Computed values

At the r2SCAN+D3(BJ) level, Ti2Mo2S5Se3 [P3m1] shows a unit cell dimension a of 3.294 Å, a cell length c of 24.88 Å, a D$_{calc}$ of 4.865 g/cm^3, a mean nearest-neighbour (NN) spacing of 2.443 Å, a distance from sulfur to the closest atom in its first coordination shell of 2.389 Å and a longest center-to-vertex distance in the S coordination polyhedron of 2.432 Å.
According to HISS, Ba$_{2}$Sr$_{2}$AsBiO [Imm2, no. 44] has a conduction-band effective mass of 0.26 m_0.
According to GGA-PBEsol, SrCuAg [P$\bar{6}$m2, no. 187] has a calculated VBM–CBM gap of 0.00 eV.
At the r²SCAN level, Li$_{5}$Ni [P$\bar{6}$2m, no. 189] shows an average DOS within approximately ±0.2 eV of the Fermi level of 0.360 states/eV per atom.
According to TASK, PbSi$_{5}$C$_{6}$ [Pmm2, no. 25] has a calculated lowest direct band-gap energy E$_{dir}$ of 1.304 eV.
According to PET-MAD-S 1.6 (machine-learned potential), CdSbP [C2] has an arithmetic mean of the Voigt and Reuss shear moduli of 19.91 GPa, a modulus of elasticity (Hill average) of 50.62 GPa, a Hill-averaged Poisson ratio of 0.271, a longitudinal sound velocity v$_{l}$ (polycrystalline) of 3.420 km s⁻¹, a transverse wave speed c$_{T}$ in a polycrystalline solid of 1.916 km s⁻¹ and a Debye temperature from elastic constants of 211.5 K.
At the GGA-PBEsol level, MgBe$_{2}$ZnSe$_{3}$S [Cm, no. 8] shows a hole effective mass m$_{h}$* harmonically averaged over directions of 0.400 m_0, an arithmetic mean of the Voigt and Reuss shear moduli of 32.31 GPa, a modulus of elasticity (Hill average) of 83.83 GPa, a maximum phonon frequency at Γ (simulation cell) of 522.6 cm-1, an enthalpy of mixing ΔH$_{mix}$ from the P$\bar{4}$2m end members MgBe$_{2}$ZnSe$_{4}$ and MgBe$_{2}$ZnS$_{4}$ of 7.001 meV atom⁻¹ and a Hill-averaged Poisson ratio of 0.297.
According to GAM, Mo5W [P4/mmm] (on the lattice of Ta5W) has an average DOS within approximately ±0.2 eV of the Fermi level of 0.616 states/eV per atom.
According to HSE, Ta$_{2}$AlC MAX phase (-3% biaxial strain in the (11-20) plane) has a calculated VBM–CBM gap of 0.00 eV. In experiments on unstrained Ta2AlC (211 MAX phase, P63/mmc), the band gap is 0 eV (a metal, no gap).
According to MACE-MPA-0 (machine-learned potential), Co$_{2}$CuAl [Fm$\bar{3}$m, no. 225] (remark: without LO-TO splitting) has a highest-frequency Γ mode without LO–TO splitting of 299 cm-1.
At the r2SCAN50 level, SiGe3O8 [P-4] shows a calculated lowest direct band-gap energy E$_{dir}$ of 10.13 eV.
At the HSE level, CaVZnF$_{6}$ [P312, no. 149] shows a calculated VBM–CBM gap of 2.93 eV.
At the HSE level, zirconium dioxide [C2/m, no. 12] (remark: doubtful: it includes the strain energy of another functional's geometry) shows an E$_{form}$ of -3.54 eV atom⁻¹. In the lab, ZrO2 (phase not stated) shows a formation enthalpy of -1097.5 kJ/mol (298 K).
At the N12-SX level, CdTiN$_{2}$ [R$\bar{3}$m, no. 166] shows a calculated lowest direct band-gap energy E$_{dir}$ of 2.220 eV.
According to r2SCAN+SOC, Ca2Rh3Zn [R-3m] has a V/N of 17.6 Å³ per atom.
According to r²SCAN, As1 Br6 Li2 Rb1 [R-3, No. 148] has a lowest zone-center optical phonon frequency (negative if imaginary) of 41.97 cm-1, a mean clamped-ion dielectric constant of 3.307, a zero-frequency electronic refractive index (directional average) of 1.818 and an extraordinary minus ordinary refractive index of -0.243.
According to GGA-PBEsol, Au$_{6}$Sn$_{2}$BiSb$_{3}$ [Amm2, no. 38] has an E$_{form}$ of -0.07 eV atom⁻¹.
According to GGA-PBEsol, Fr$_{3}$Cs$_{3}$H$_{2}$F$_{4}$ [C2/m, no. 12] has a longitudinal sound velocity v$_{l}$ (polycrystalline) of 2.353 km s⁻¹, a transverse wave speed c$_{T}$ in a polycrystalline solid of 1.294 km s⁻¹ and a Debye temperature from elastic constants of 140.6 K.
At the TM level, Ru$_{3}$RhSn$_{8}$ [P422, no. 89] shows a V/N of 19.2 Å³ per atom.
At the r²SCAN level, B1 beryllium telluride shows an E$_{form}$ of 0.12 eV atom⁻¹.
At the HSE level, Al$_{4}$SbN$_{3}$ [P2$_{1}$, no. 4] shows a V/N of 14.3 Å³ per atom.
At the AFQMC level, KHF2 [R-3m] shows a cohesive energy of 3.655 eV atom⁻¹.
According to HSE, ordered Sc$_{0.8}$Al$_{0.2}$N [I4/m, no. 87] has a D$_{calc}$ of 4.275 g/cm^3, a mean nearest-neighbour (NN) spacing of 2.157 Å, a unit cell dimension a of 6.960 Å, a cell length c of 4.440 Å and an average distance from the Al site to its 6 nearest neighbors of 2.159 Å.
At the GGA-PBEsol level, HfMoGe$_{4}$ [C2/m, no. 12] (on the lattice of NbMoGe4) shows a lowest zone-center optical phonon frequency (negative if imaginary) of 137.1 cm-1.
At the r²SCAN level, fluorite-type barium chloride shows a V/N of 32.9 Å³ per atom. Experimentally, it has a volume of 32.95 Å³/atom (diffraction).
At the AM05 level, Ti$_{2}$MoRu [Fm$\bar{3}$m, no. 225] shows an average DOS within approximately ±0.2 eV of the Fermi level of 0.944 states/eV per atom and an average v$_{F}$ of 4.851 10⁵ m/s.
At the r²SCAN level, orthorhombic lanthanum lutetium oxide (+2% uniaxial strain along [100], other dimensions held) shows an ε$_{s}$ of 34.8. Experiment gives unstrained LaLuO3 (perovskite, Pnma) a static permittivity of 22 (single crystal).
At the GGA-PBEsol level, Ni$_{4}$CuAgAl$_{6}$ [C2/m, no. 12] shows an E$_{form}$ of -0.47 eV atom⁻¹.
According to GGA-PBEsol, BeZn$_{2}$S$_{2}$Se [P3m1, no. 156] (remark: without LO-TO splitting) has a highest-frequency Γ mode without LO–TO splitting of 583 cm-1.
According to HSE, ordered Zr$_{0.5}$Ti$_{1.5}$Ta [P4/mmm, no. 123] has a calculated VBM–CBM gap of 0.00 eV.
According to PET-OMat-S (machine-learned potential), SrFeCoSi$_{2}$ [I$\bar{4}$m2, no. 119] has a C$_{44}$ of 67.42 GPa, a Hill-averaged Poisson ratio of 0.170, a longitudinal sound velocity v$_{l}$ (polycrystalline) of 5.527 km s⁻¹, a transverse wave speed c$_{T}$ in a polycrystalline solid of 3.486 km s⁻¹ and a Debye temperature from elastic constants of 445.0 K.
According to GGA-PBEsol, ordered In0.25Ga0.25Al0.5Sb [Amm2, orthorhombic] has an arithmetic mean of the Voigt and Reuss shear moduli of 26.45 GPa, a modulus of elasticity (Hill average) of 67.49 GPa, a Hill-averaged Poisson ratio of 0.276, a hardness (Vickers, empirical estimate) of 3.994 GPa, a longitudinal sound velocity v$_{l}$ (polycrystalline) of 4.152 km s⁻¹ and a transverse wave speed c$_{T}$ in a polycrystalline solid of 2.310 km s⁻¹.